Simulation summary

DFT (PBE) predicts that AgCrS2 (R3m) (spins ferromagnetic) has a net magnetic moment of 0.75 μB per atom.
GFN1-xTB (tight binding) predicts that alpha-silicon nitride (P31c) ((0001)-plane biaxial strain: -2.4%) has a volume of 11.1 Å³ per atom. As measured, unstrained Si3N4 (P31c) has a volume of 10.49 Å³/atom (diffraction).
DFT (PBEsol) gives Pt3Zn3Sn2 (P-6m2) ((0001)-plane biaxial strain: -1.5%) (remark: doubtful) a density of states within about 0.2 eV of the Fermi level of 0.341 states/eV per atom.
DFT (LDA) predicts that Cu2NF (P-4m2) (+3.6% strain applied along the [110] axis) has a density of states within about 0.2 eV of the Fermi level of 0.331 states/eV per atom and a mean Fermi velocity of 3.480 10⁵ m/s.
DFT (PBEsol) gives Sr2TiNbO6 (P4/mmm) a density of states within about 0.2 eV of the Fermi level of 0.190 states/eV per atom.
r²SCAN+D3(BJ)-ATM predicts that VNCl (Cmmm) (at 6 GPa) has a theoretical band gap of 0.00 eV.
DFT (PBE) predicts that TiO2 (titanium dioxide) (P42/nmc) (at 6 gigapascals) has an enthalpy relative to the fluorite structure of -141.9 meV/atom.
DFT (PBE) gives Al3Fe (Pm-3m) ((110)-plane biaxial strain: -3.6%) (remark: doubtful) a volume of 13.1 Å³ per atom.
EAM (force field) predicts that CoCu2Ni (Cmmm) has a bulk modulus of 146 GPa.
DFT (PBE) gives Ga3SbS4 (I4/mmm) ((001)-plane biaxial strain: -4.5%) (remark: doubtful) a density of states within about 0.2 eV of the Fermi level of 0.411 states/eV per atom.
GFN1-xTB (tight binding) gives ordered Si0.5Ge0.5 (P-6m2) a lowest optical phonon at the zone centre (negative if imaginary) of 47.78 cm⁻¹.
DFT (PBE) gives AgIn (P4/mmm) ((100) in-plane biaxial strain of +1%, no out-of-plane cell relaxation) a density of states within about 0.2 eV of the Fermi level of 0.334 states/eV per atom, a mean Fermi velocity of 11.87 10⁵ m/s, an energy relative to the unstrained cell of 1.865 meV/atom and a mean in-plane stress, positive in tension of 1.281 GPa.
DFT (PBEsol) predicts that BaSrHfNbO6 (F-43m) has a volume of 13.6 Å³ per atom.
DFT (LDA) predicts that Pb4MoWCr2O12 (I4/mmm) (remark: not the ground state) has a net magnetic moment of 0.22 μB per atom.
DFT (LDA) predicts that HfZrGe2O8 (I-4m2) has a hole mass (harmonic mean over directions) of 2.250 m_e.
DFT (PBE) gives Co2RuAl (Fm-3m) (at the lattice parameters of Co2FeAl) a density of states within about 0.2 eV of the Fermi level of 0.730 states/eV per atom, a mean Fermi velocity of 3.081 10⁵ m/s, a spin polarisation near the Fermi level of -19.22 % and a largest spin moment on one atom of 1.452 μB.
DFT (LDA) predicts that NbMo3S8 (P-6m2) (uniaxial strain ∥ [0001]: +1.5%, transverse dimensions constant) has a density of states within about 0.4 eV of the Fermi level of 0.189 states/eV per atom.
PET-OMat-S (machine-learned potential) predicts that CaMg4Y (P-6m2) ((0001)-plane biaxial strain: +0.8%) has a volume of 27.2 Å³ per atom.
DFT (PBE) gives RbAgAu6S4 (Cm) a formation energy of -0.14 eV per atom.
hybrid DFT (HSE06) gives an atomically thin sheet of As2S3 (arsenic(III) sulfide) a theoretical band gap of 2.85 eV.
optB88-vdW gives MoReS2Se2 (Cm) (+3% biaxial strain in the (100) plane, other dimensions held) a density of states within about 0.2 eV of the Fermi level of 0.523 states/eV per atom.
DFT (LDA) gives VSn4S9Se (P3m1) ((0001)-plane biaxial strain: +2.4%) a density of states within about 0.4 eV of the Fermi level of 0.231 states/eV per atom, a spin polarisation near the Fermi level of 69.53 % and a largest spin moment on one atom of 1.212 μB.
BLYP+D3(BJ) gives ferroelectric sodium nitrite (+1.6% strain applied along the [001] axis) (remark: without LO-TO splitting) a highest zone-center phonon frequency of 1261 cm⁻¹. Measurements on unstrained NaNO2 (ferroelectric, Imm2) find a highest zone-centre phonon of 1320 cm⁻¹ (298 K, nu1 internal mode, A1; only TO frequencies listed).
DFT (r2SCAN) gives HfSTe (P63mc) (remark: doubtful: so small a gap may close between the k-points) a theoretical band gap of 0.05 eV.